First-principles data

Ag$_{2}$In$_{2}$SiSe$_{6}$ (Cc) was studied in r2SCAN+rVV10, where its volume per atom equals 25.6 Å^3/atom.

Within r2SCAN, LaRuSi (P4/nmm) is found to have a volume per atom of 21.6 Å^3/atom. As measured, it has a volume of 20.92 Å³/atom (diffraction).

2H-CuAlO2 (P63/mmc) was studied in r2SCAN, where its volume per atom equals 9.9 Å^3/atom. In the lab, CuAlO2 (P63/mmc) shows a volume of 9.99 Å³/atom (diffraction).

Within r2SCAN, LaPS (Pnma) is found to have a volume per atom of 23.4 Å^3/atom.

Ba$_{4}$Mo$_{3}$O$_{10}$ (C2/m) was studied in r2SCAN+U, where its volume per atom equals 14.5 Å^3/atom.

Ti$_{2}$VO$_{6}$ (P4$_{2}$/mnm) was studied in r2SCAN+U, where its volume per atom equals 10.2 Å^3/atom.

Within r2SCAN, a randomly mixed alloy of (Co$_{0.75}$Ni$_{0.25}$)$_{2}$B (I4/mcm) is found to have a volume per atom of 8.6 Å^3/atom.

KBiHg$_{2}$Br$_{8}$ (P$\bar{1}$) was studied in r2SCAN+rVV10, where its volume per atom equals 33.9 Å^3/atom.

Ag$_{2}$GaAlTe$_{4}$ (I$\bar{4}$) was studied in r2SCAN+rVV10, where its volume per atom equals 30.2 Å^3/atom.

A randomly mixed alloy of Ag$_{0.254}$Al$_{0.746}$ (Fm$\bar{3}$m) was studied in r2SCAN, where its volume per atom equals 16.3 Å^3/atom.

Ti2VSe6 (C2/m) was studied in r2SCAN+rVV10, where its volume per atom equals 22.1 Å^3/atom.

Within r2SCAN, BiO$_{2}$ (C2/c) is found to have a volume per atom of 14.3 Å^3/atom. In the lab, BiO2 (C2/c) shows a volume of 13.98 Å³/atom (diffraction).

A randomly mixed alloy of (Ag$_{0.75}$Cu$_{0.25}$)$_{2}$CdGeS$_{4}$ (Pmn2$_{1}$) was studied in r2SCAN, where its volume per atom equals 22.1 Å^3/atom.

monoclinic CuF$_{2}$ (P2$_{1}$/c) was studied in r2SCAN, where its volume per atom equals 11.5 Å^3/atom. In experiments on it, the volume is 11.57 Å³/atom (diffraction).

A randomly mixed alloy of Mn$_{3}$Ag$_{0.25}$Cu$_{0.75}$N (Pm$\bar{3}$m) was studied in r2SCAN, where its volume per atom equals 12.4 Å^3/atom.

MnP-type NiSi (Pnma) was studied in r2SCAN, where its volume per atom equals 11.9 Å^3/atom. As measured, it has a volume of 12.10 Å³/atom (diffraction).